Simulation summary

titanium cobalt germanide TiCoGe (P-62m), (11-20) plane strained biaxially by +1.2% | DFT (PBE) | calculated bandgap energy 0.00 eV
CdSiSeTe2, two-dimensional crystal, +1% in-plane uniaxial strain perpendicular to the shortest lattice vector | WC | calculated bandgap energy 0.00 eV
tungsten palladium nickel silicide WPd2NiSi2 (P3m1) | PET-OMat-S (machine-learned potential) | enthalpy of formation -0.22 eV/atom
cubic perovskite PbSnO3 | GW (G0W0@PBE) | calculated bandgap energy 2.08 eV [experimental value: PbSnO3 (Fd-3m): band gap 2.8 eV (powder, UV-vis diffuse reflectance)]
Ta2NbWAl12 (Pmmm), at 20 GPa | DFT (PBEsol) | d_max from W to its first coordination shell 2.739 angstrom | volume strain εV -10.71 %
Ga4P3Sb (Amm2) | GFN1-xTB (tight binding) | VRH shear modulus G 33.18 GPa | Hill-averaged Young's modulus 85.16 GPa | Poisson's ratio (Hill) 0.283 | empirically estimated Vickers hardness 5.011 GPa | longitudinal sound speed in the polycrystalline material 5.061 km/s | polycrystalline shear wave velocity 2.784 km/s
praseodymium rhodium carbide PrRh3C2 (P6/mmm) | DFT (PBE) | volume 13.0 Å^3/atom
SnGeSi2O8 (P2/m) | r2SCAN meta-GGA | orientationally averaged effective hole mass (harmonic average) 1.374 m_e
2H delafossite CuGaO2 | HSE06 hybrid DFT | calculated bandgap energy 2.46 eV [experimental value: CuGaO2 (delafossite): optical gap 3.6 eV (direct absorption edge)]
2H-WSe2 (P63/mmc) | r²SCAN+rVV10 | calculated bandgap energy 1.13 eV [experimental value: band gap 1.2 eV (n-type)]
MnCoNiAl (P4mm), +1.5% shear strain between [110] and [001] | SevenNet-l3i5 (machine-learned potential) | E_strain 0.729 meV atom⁻¹ | shear stress 1.333 GPa
In2TeSe (P4/mmm), at 1.5 gigapascals | TPSS (remark: doubtful: the k-mesh, or the interpolation on it, may be too coarse) | density of states within about 0.2 eV of the Fermi energy 0.510 states/eV per atom | mean Fermi speed 6.557 10⁵ m/s
WTa3Si2Ge2 (Pm) | AM05 | density of states within about 0.2 eV of the Fermi energy 0.444 states/eV per atom
TbCuIn intermetallic (P-62m), (0001) plane strained biaxially by -0.75% | DFT (PBEsol) | strain along the (0001) plane normal 0.882 %
NbPt2S2Te4 (P3m1), +2% biaxial strain in the (0001) plane | PBE+D3(BJ) | volume 22.8 Å^3/atom
rocksalt TiN (Fm-3m) | r2SCAN meta-GGA | volume 9.5 Å^3/atom [experimental value: volume 9.51 Å³/atom (diffraction)]
TaSiCSn (Pmm2) | DFT (PBEsol) | density of states within about 0.2 eV of the Fermi energy 0.542 states/eV per atom | mean Fermi speed 3.777 10⁵ m/s
layered perovskite Li2SrTa2O7 (I4/mmm), (001) plane strained biaxially by +2.4% | DFT (PBE) | strain along the (001) plane normal -2.762 %
gallium aluminum nitride Ga3AlN4 (Pm) | HSE06@PBE | calculated smallest direct gap 3.744 eV [experimental value: Ga3AlN4 (alloy, P63mc): band gap 3.95 eV (film, 106 nm, 300 K, spectroscopic ellipsometry)]
MnGeO3 (R3c) | PET-OMat-S (machine-learned potential) (remark: not the ground state) | c44 80.23 GPa | Poisson's ratio (Hill) 0.270 | longitudinal sound speed in the polycrystalline material 7.131 km/s | polycrystalline shear wave velocity 4.005 km/s | Debye temperature from elastic wave velocities 608.3 K [experimental value: MnGeO3 (ilmenite structure, R-3): longitudinal speed of sound 6.96 km/s (polycrystal), transverse speed of sound 3.61 km/s (polycrystal); MnGeO3 (orthopyroxene (enstatite type), Pbca): Debye temperature 230 K (calorimetric, from heat capacity between 15.6 and 29 K)]
Ga5C3N (P63mc) | DFT (PBEsol) | enthalpy of formation 0.28 eV/atom
Ag2Cu3InSn2 intermetallic (Pm), uniaxially strained by +2% along [010] | DFT (PBE) | density of states within about 0.2 eV of the Fermi energy 0.321 states/eV per atom | E_strain 1.144 meV atom⁻¹ | tension-positive uniaxial stress 1.048 GPa
GeSi3C3Sn (P3m1), uniaxially strained by -0.8% along [11-20] | PBE+D3(BJ) | density of states within about 0.2 eV of the Fermi energy 0.125 states/eV per atom | E_strain 0.628 meV atom⁻¹ | tension-positive uniaxial stress -1.550 GPa
strontium gallium tin hydride SrGaSnH (P3m1) | DFT (PBE) (remark: without LO-TO splitting) | highest-frequency Γ mode without LO–TO splitting 1149 1/cm